Calculated properties

Within PW91, δ-Al3Ni2 (space group P-3m1) (+2% uniaxial strain along [0001]) is found to have a density of states within about 0.2 eV of the Fermi level of 0.272 states/eV per atom and a uniaxial stress, positive in tension of 4.979 GPa.
Within PET-OMAD-S (machine-learned potential), MgPb₂S₂Se (space group I4/mmm) is found to have a shear modulus (Hill average) of 16.71 GPa, a Young's modulus (Hill average) of 45.27 GPa, an elastic constant C11 of 87.23 GPa, an elastic constant C12 of 51.75 GPa, an elastic constant C13 of 19.90 GPa and an elastic constant C33 of 110.3 GPa.
Within PBEsol, ilmenite KSbO₃ is found to have a density of 4.483 g/cm³, a mean distance to the nearest neighbour of 2.125 Å, a lattice constant a of 5.419 Å, a lattice constant c of 18.25 Å and a mean distance from the K site to its 6 nearest neighbours of 2.728 Å. Experimentally, KSbO3 (R-3) has a = 5.361, c = 18.211 Å (diffraction).
SrPd₂Ge₂ (space group I4/mmm) was studied in SevenNet-l3i5 (machine-learned potential), where its volume equals 20.5 Å³ per atom.
Within LDA, zinc-blende Si₀.₅Ge₀.₅ is found to have a computed band gap of 0.54 eV. In the lab, Si0.5Ge0.5 (alloy, amorphous) shows an optical gap of 1.45 eV (film, hydrogenated a-Si,Ge:H, about 50 at.% Ge, glow discharge, Tauc plot).
Within SevenNet-0 (machine-learned potential), beta-brass (CuZn) ((111) plane strained biaxially by +2%) is found to have a volume of 13.2 Å³ per atom. Experimentally, unstrained CuZn (Pm-3m) has a volume of 12.77 Å³/atom (diffraction).
Within r²SCAN, fluorite-type LuH₂ (space group Fm-3m) (+2.25% biaxial strain parallel to (001), zero out-of-plane strain) is found to have a lowest optical phonon at the zone centre (negative if imaginary) of 914.0 cm⁻¹, a resistivity from phonons at 300 K (in the basal plane) of 15.73 μΩ cm, a resistivity from phonons at 300 K (along c) of 16.10 μΩ cm, an electron-phonon coupling constant λ of 0.358 and an electrons' mean free path at 300 K of 9.131 nm. Measurements on unstrained LuH2 (cubic fluorite, Fm-3m) find a resistivity of 9.3 μΩ cm (295 K, four-probe resistivity).
Within r²SCAN, kotulskite (PdTe) (space group P63/mmc) (+1.5% biaxial strain in the (0001) plane, other dimensions held) is found to have a computed band gap of 0.00 eV. In the lab, unstrained PdTe (P63/mmc) shows a band gap of 0 eV (a metal, no gap).
Within LAK, SnSi₅ (space group I-4m2) ((001) plane strained biaxially by +1.5%) is found to have a computed band gap of 0.75 eV.
Within r²SCAN, WMoB (space group P3m1) (on the lattice of WMoC) is found to have a resistivity from phonons at 300 K (in the basal plane) of 12.93 μΩ cm, a resistivity from phonons at 300 K (along c) of 7.890 μΩ cm, an electron-phonon coupling constant λ of 0.337 and an electrons' mean free path at 300 K of 10.22 nm.
Within GW (G0W0@PBE), CaF₂ (space group Fm-3m) ((001) plane strained biaxially by -1.5%) is found to have a computed band gap of 10.66 eV. Measurements on unstrained CaF2 (Fm-3m) find a band gap of 12.0 eV.
Within WC, NaN₃ (space group C2/m) is found to have a volume of 14.6 Å³ per atom.
D022 VAl₃ (space group I4/mmm) ((001) plane strained biaxially by +3%) was studied in PBEsol, where its volume equals 15.1 Å³ per atom.
Within PBEsol, BeZnSe₂ (space group P3m1) (remark: without LO-TO splitting) is found to have a highest zone-center phonon of 508 cm⁻¹.
Within PET-OMAD-S (machine-learned potential), cubic SrF₂ (space group Fm-3m) (external pressure of 12 GPa) (remark: without LO-TO splitting) is found to have a highest zone-center phonon of 345 cm⁻¹. When SrF2 (fluorite, Fm-3m) at ambient pressure is measured, the highest zone-centre phonon is 383 cm⁻¹ (300 K).
Within SevenNet-l3i5 (machine-learned potential), Ti₂NbCN₂ (space group I4mm) is found to have a volume of 10.3 Å³ per atom.
breithauptite (NiSb) (space group P6₃/mmc) (uniaxial strain ε = +3% along [0001]) was studied in SevenNet-l3i5 (machine-learned potential), where its volume equals 17.7 Å³ per atom. Experimentally, unstrained NiSb (P63/mmc) has a volume of 17.22 Å³/atom (diffraction).
antifluorite Li2Se (space group Fm-3m) (at 3 GPa) was studied in PW91, where its electron effective mass equals 0.37 electron masses.
Within PW91, YScAlN₃ (space group P3m1) ((0001) plane strained biaxially by -2%) is found to have an energy relative to the unstrained cell of 13.65 meV/atom and a mean in-plane stress, positive in tension of -9.622 GPa.
LuPdSb (space group F-43m) (on the lattice of LuNiSb) was studied in PBEsol, where its mean distance to the nearest neighbour equals 2.678 Å and its mean distance from the Pd site to its 8 nearest neighbours equals 2.678 Å.
Within AM05, cubic ReO3 (space group Pm-3m) (-2% biaxial strain in the (111) plane) is found to have a volume of 12.9 Å³ per atom. Experimentally, unstrained ReO3 (Pm-3m) has a volume of 13.02 Å³/atom (diffraction).
cubic CeO₂ ((001) plane strained biaxially by +2.25%) was studied in r²SCAN, where its density equals 6.896 g/cm³, its mean distance to the nearest neighbour equals 2.379 Å, its shortest distance from Ce to its first shell of neighbours equals 2.379 Å, its longest distance from Ce to its first shell of neighbours equals 2.379 Å and its strain normal to the (001) plane equals -1.245 %. In experiments on unstrained CeO2 (Fm-3m), the density is 7.22 g/cm³.
Within LDA, YNi₂P₂ (space group I4/mmm) is found to have a computed band gap of 0.00 eV.
Within CHGNet 0.3.0 (machine-learned potential), hcp Y (space group P6₃/mmc) (remark: without LO-TO splitting) is found to have a highest zone-center phonon of 111 cm⁻¹.